- tetragonal VMnGa (No. 107), -0.75% uniaxial strain along [001]: DFT-HSE06 average volume per atom 12.4 A^3/atom
- hexagonal Ti4InMgC2 (No. 187): PET-MAD-S 1.6 (machine-learned potential) incompressibility 109 GPa
- tetragonal RhNi2Mg3 (No. 123): optB88-vdW heat of formation -0.33 eV per atom
- cubic ordered In0.75Al0.25As (No. 215): DFT-r2SCAN (remark: without LO-TO splitting) ω_max(Γ) 328 cm^-1
- Ruddlesden-Popper Sr3Fe2O6, +1.5% shear strain between [001] and [110]: DFT-r2SCAN (remark: not the ground state) magnetization M 0.86 Bohr magnetons per atom
- rhombohedral In3Ga2N4As (No. 160), +2.25% uniaxial strain along [0001], other dimensions held: DFT-HSE06 density of electronic states g(E) within roughly 0.2 eV on either side of the Fermi level 0.050 states/eV per atom, strain energy per atom 5.653 meV per atom, tension-positive uniaxial stress 5.152 GPa
- kesterite Cu2ZnGeS4 (I-4), +2% biaxial strain in the (100) plane: DD-PBE0+SOC calculated VBM–CBM gap 1.59 eV; vs lab value: unstrained Cu2ZnGeS4 (I-4): band gap = 2.25 eV (single crystal, spectroscopic ellipsometry at room temperature)
- rhombohedral ordered Ga0.6Al0.4As0.4Sb0.6 (No. 160): SevenNet-0 (machine-learned potential) C44 17.34 GPa, ν (Hill average) 0.323, Vickers hardness (empirical model) 2.951 GPa, aggregate compressional wave velocity VP 3.969 km/s, transverse wave speed cT in a polycrystalline solid 2.030 km/s, θD from the mean sound velocity 225.0 K
- monoclinic SrMgPO4F (No. 15): DFT-HSE06 calculated VBM–CBM gap 7.33 eV
- monoclinic ZrS3 (No. 11), +1% uniaxial strain along [100]: rVV10 (remark: without LO-TO splitting) ω_max(Γ) 498 cm^-1; vs lab value: unstrained ZrS3 (P21/m): highest zone-centre phonon = 527 cm⁻¹ (298 K, Ag mode, Raman)
- monoclinic C2HgN2S2 (No. 12), at 2 GPa: optPBE-vdW (remark: without LO-TO splitting) ω_max(Γ) 2102 cm^-1; vs lab value: C2HgN2S2 (C2/m) at ambient pressure: highest zone-centre phonon = 2112 cm⁻¹ (Raman spectroscopy)
- tetragonal BeZnSe2 (No. 122): DFT-HSE06 calculated Eg (direct) 3.618 eV
- rhombohedral TiTaW2Mo4 (No. 166): DFT-r2SCAN a-axis length 4.482 Å, c-axis lattice parameter 21.95 Å, mass density 12.79 g/cm³, average nearest-neighbour interatomic distance 2.729 Å
- KNaLiVSe4 (I-4): DFT-PBEsol polycrystalline shear modulus in the Voigt-Reuss-Hill approximation 5.38 GPa, aggregate Young's modulus Y (VRH) 14.92 GPa, ω_max(Γ) of the simulation cell 364.0 cm^-1, ν (Hill average) 0.387, aggregate compressional wave velocity VP 2.932 km/s, transverse wave speed cT in a polycrystalline solid 1.257 km/s
- MgYCu2 (P4/mmm): DFT-HSE06 calculated VBM–CBM gap 0.00 eV
- Hf3SnO8 (P-43m): PET-OMat-S (machine-learned potential) (remark: without LO-TO splitting) ω_max(Γ) 698 cm^-1
- orthorhombic FeRuSi8 (No. 65): DFT-HSE06 min. optical phonon freq. at Γ (imag. as negative) -163.8 cm^-1
- tetragonal YRu2GeSi (No. 107), +2% biaxial strain in the (001) plane: rMS-RPBEl calculated VBM–CBM gap 0.00 eV
- LaCa4Mg (P4/mmm), on the lattice of SrCa4Mg: DFT-PBEsol ρλ product along [001] 39.61 10⁻¹⁶ Ω m²
- trigonal LaAg2InO4 (No. 164): B3PW91 calculated Eg (direct) 2.931 eV
- monoclinic ordered Mg0.5Cd0.25Zn0.25Se (No. 8): BLYP+D3 reciprocal of the direction-averaged inverse hole effective mass 0.406 m_e
- Sc2Te3 (R-3c): DFT-r2SCAN min. optical phonon freq. at Γ (imag. as negative) 59.58 cm^-1, κl,avg (300 K) 3.879 W/(m K), phonon thermal conductivity perpendicular to the c-axis at 300 K 3.221 W/(m K), lattice contribution to the c-axis thermal conductivity at 300 K 5.194 W/(m K), directionally averaged lattice thermal conductivity at 300 K without isotope scattering 3.949 W/(m K)
- tetragonal Bi2O2Se (No. 139), +1.5% shear strain between [001] and [110]: DFT-r2SCAN calculated VBM–CBM gap 0.83 eV
- Li2AgSn (Fm-3m): DFT-PBEsol heat of formation -0.32 eV per atom
- hexagonal RuPt (No. 187): PET-OMat-S (machine-learned potential) heat of formation 0.11 eV per atom
- rhombohedral V4Cr (No. 166), at 12 GPa: DFT-PBEsol (remark: without LO-TO splitting) ω_max(Γ) 307 cm^-1
- orthorhombic ZnPt2In (No. 25), +0.5% biaxial strain in the (010) plane: DFT-HSE06 (remark: without LO-TO splitting) ω_max(Γ) 190 cm^-1
- tetragonal NaLaSnO4 (No. 129): DFT-r2SCAN min. optical phonon freq. at Γ (imag. as negative) -39.57 cm^-1, average ε∞ 3.775, directionally averaged long-wavelength refractive index 1.943, birefringence Δn (ne − no) -0.025
- RbKTe (P4/nmm): RS-DDH calculated VBM–CBM gap 3.28 eV
- tetragonal Ca2CuInS4 (No. 121): DFT-PBEsol incompressibility 54 GPa
- monoclinic Fr2Ga2P2O (No. 12), on the lattice of Fr2Ga2As2O: DFT-HSE06 average nearest-neighbour interatomic distance 2.460 Å, average P-site bond length (3 nearest neighbors) 2.470 Å
- Sb3AsO4F4 (P1): SevenNet-0+D3(BJ) (machine-learned potential) (remark: without LO-TO splitting) ω_max(Γ) 660 cm^-1